{"compound": "rock-salt ScS", "space_group": "Fm-3m", "system": "Se substituting for S, 1 in 16", "method": "r2SCAN meta-GGA", "lattice parameter a [angstrom]": 5.227, "doped-site bond distance d_avg, averaged over the 6 nearest neighbours [angstrom]": 2.722, "atomic volume change ΔΩ/Ω0 [%]": 0.995}
{"compound": "Pt5Cu3", "space_group": "P1, triclinic", "system": "Co(Pt) center (site 4 of 5), 1 in 15", "method": "r2SCAN meta-GGA", "lattice parameter a [angstrom]": 4.680, "lattice parameter b [angstrom]": 4.664, "unit-cell edge length c [angstrom]": 5.402, "doped-site bond distance d_avg, averaged over the 12 nearest neighbours [angstrom]": 2.672, "atomic volume change ΔΩ/Ω0 [%]": -0.984}
{"compound": "PdF4", "system": "film, in (100) orientation,, about 12 Å thick", "method": "GGA-PBEsol", "lattice parameter a [angstrom]": 5.949, "lattice parameter b [angstrom]": 9.313, "average nearest-neighbor distance [angstrom]": 1.884, "thickness excluding van der Waals radii [angstrom]": 11.44}
{"compound": "SrCu3O4", "space_group": "P4/mmm, tetragonal", "method": "r2SCAN meta-GGA", "lattice parameter a [angstrom]": 5.458, "unit-cell edge length c [angstrom]": 3.562, "observed": "SrCu3O4 (P4/mmm): a = 5.42 Å (film, 30 nm, electron diffraction)"}
{"compound": "Pb6SSeTe4", "space_group": "P1, triclinic", "system": "Sn(Pb) center (next to 2 S and 4 Te), 1 in 18", "method": "r2SCAN meta-GGA", "lattice parameter a [angstrom]": 4.503, "lattice parameter b [angstrom]": 9.185, "unit-cell edge length c [angstrom]": 10.07, "doped-site bond distance d_avg, averaged over the 6 nearest neighbours [angstrom]": 3.175, "atomic volume change ΔΩ/Ω0 [%]": -0.099}
{"compound": "Ni", "space_group": "Fm-3m, cubic", "system": "W(Ni) center, 6.25% W", "method": "GGA-PBEsol", "lattice parameter a [angstrom]": 3.493, "doped-site bond distance d_avg, averaged over the 12 nearest neighbours [angstrom]": 2.482, "atomic volume change ΔΩ/Ω0 [%]": 2.683}
{"compound": "Mg3PtPd", "system": "film, in (001) orientation,, about 9 Å thick ({110} on the underlying tetragonal axes)", "method": "GGA-PBEsol", "lattice parameter a [angstrom]": 4.563, "lattice parameter b [angstrom]": 15.89, "average nearest-neighbor distance [angstrom]": 2.645, "thickness excluding van der Waals radii [angstrom]": 7.190}
{"compound": "Mg2BeRh5B2", "space_group": "P4/mbm, tetragonal", "system": "Ga(B) center, 1 in 8", "method": "GGA-PBEsol", "lattice parameter a [angstrom]": 9.173, "unit-cell edge length c [angstrom]": 2.889, "doped-site bond distance d_avg, averaged over the 6 nearest neighbours [angstrom]": 2.346, "atomic volume change ΔΩ/Ω0 [%]": 2.654}
{"compound": "PdMnNi3", "space_group": "Imm2, orthorhombic", "method": "GGA-PBEsol", "lattice parameter a [angstrom]": 2.621, "lattice parameter b [angstrom]": 3.448, "unit-cell edge length c [angstrom]": 12.98, "theoretical density [g/cm³]": 9.550, "average nearest-neighbor distance [angstrom]": 2.494, "average distance d_avg from Pd to the 12 nearest atoms [angstrom]": 2.589}
{"compound": "MgZn5O6", "space_group": "Pm, monoclinic", "system": "Cu(Zn) center (site 3 of 5), 1 in 10", "method": "r2SCAN meta-GGA", "lattice parameter a [angstrom]": 5.555, "lattice parameter b [angstrom]": 3.228, "unit-cell edge length c [angstrom]": 7.884, "doped-site bond distance d_avg, averaged over the 4 nearest neighbours [angstrom]": 1.979, "atomic volume change ΔΩ/Ω0 [%]": -0.145}
{"compound": "ScInTe2", "space_group": "R-3m, rhombohedral", "method": "GGA-PBEsol", "lattice parameter a [angstrom]": 4.141, "unit-cell edge length c [angstrom]": 23.44, "theoretical density [g/cm³]": 5.941, "average nearest-neighbor distance [angstrom]": 3.007, "closest atom–atom distance [angstrom]": 2.920}
{"compound": "Ru3Ir", "space_group": "Imm2, orthorhombic", "method": "r2SCAN meta-GGA", "lattice parameter a [angstrom]": 2.717, "lattice parameter b [angstrom]": 8.589, "unit-cell edge length c [angstrom]": 4.705, "theoretical density [g/cm³]": 14.98, "average nearest-neighbor distance [angstrom]": 2.656, "closest atom–atom distance [angstrom]": 2.655}